| Crystal | Symmetry | Case | Functional | Remark | Result | experiment |
|---|---|---|---|---|---|---|
| lonsdaleite (carbon) | P63/mmc | - | PBEsol | - | electron effective mass 0.37 m0 | C (diamond, Fd-3m): electron mass 0.386 m_e (single crystal, conductivity, time-resolved cyclotron resonance) |
| As3 O1 Se3 | P63/m | - | r²SCAN | - | crystal density 5.082 g/cm³; mean nearest-neighbour distance 2.160 Å; cell length a 7.989 Å; cell parameter along the c axis 5.647 Å; average distance from the As site to its first coordination shell 1.961 Å | - |
| barium nickel silver silicide (Ba2NiAg3Si2) | P3m1 | under an applied pressure of 6 GPa | PBEsol | - | mean density of states in a window of roughly ±0.2 eV centred on EF 0.427 states/eV per atom | - |
| intermetallic BaCa2Sn | Cmcm | (001) biaxial strain, ε∥ = +1.6%, ε⊥ = 0 | PBEsol | - | mean density of states in a window of roughly ±0.2 eV centred on EF 0.569 states/eV per atom; E(ε) − E(0) 3.362 meV/atom; half-trace of the in-plane stress tensor (compression negative) 0.868 GPa | - |
| Cu1 N1 Np1 O1 | P4/nmm | - | LDA | - | mean density of states in a window of roughly ±0.2 eV centred on EF 1.480 states/eV per atom; spin polarization around the Fermi energy 98.50 %; maximum site-projected spin moment 2.564 Bohr magnetons | - |
| intermetallic Pd3Au2Ga2 | C2/m | -1% uniaxial strain parallel to [001] | vdW-DF2 | doubtful: the cells may differ in a second way, such as a distortion that only some of them made, so their differences needn't come from the stated change | mean density of states in a window of roughly ±0.2 eV centred on EF 0.347 states/eV per atom | - |
| Li1 Na2 S4 Sb1 | C2 | - | PBEsol | - | formation enthalpy -0.75 eV atom⁻¹ | - |
| barium silver mercury antimonide (Ba2AgHg4Sb3) | P-4m2 | - | PBEsol | doubtful | mean density of states in a window of roughly ±0.2 eV centred on EF 0.404 states/eV per atom | - |
| Ca2AlGaN2 | I-4m2 | - | r2SCAN-L | doubtful: it includes the strain energy of another functional's geometry | formation enthalpy -0.89 eV atom⁻¹ | - |
| intermetallic Mg2Al | Cmcm | - | r²SCAN | - | formation enthalpy 0.04 eV atom⁻¹ | - |
| Pb6 S1 Se6 Sn1 | R3m | - | PBEsol | - | shear modulus (VRH average) 30.46 GPa; Young's modulus E in the Hill approximation 77.06 GPa; second-order elastic constant C11 93.43 GPa; second-order elastic constant C12 27.53 GPa; second-order elastic constant C13 42.91 GPa; second-order elastic constant C33 78.19 GPa | - |
| lanthanum titanium oxide (La4Ti3O12) | R-3 | - | GW (G₀W₀@HSE06) | - | calculated minimum vertical band gap 4.979 eV | band gap 3.9 eV (powder, diffuse reflectance) |
| carbon dioxide (CO2) | P42/mnm | under an applied pressure of 3 GPa | rVV10 | doubtful: two programs disagree under rVV10 | electron effective mass 0.82 m0 | - |
| yttrium niobium selenide (YNbSe4) | I41/a | under an applied pressure of 2 GPa | PBEsol+DMFT | - | largest long-lived d-shell local moment in the paramagnetic state 0.000 Bohr magnetons; maximum instantaneous local moment of a d shell 1.666 Bohr magnetons | - |
| intermetallic Ni4PdAgIn6 | P2/m | - | PET-OMat-S (machine-learned potential) | - | formation enthalpy -0.17 eV atom⁻¹ | - |
| ScHfP2 | R-3m | - | PBEsol | without LO-TO splitting | maximum zone-center phonon frequency (no LO-TO splitting) 362 cm^-1 | - |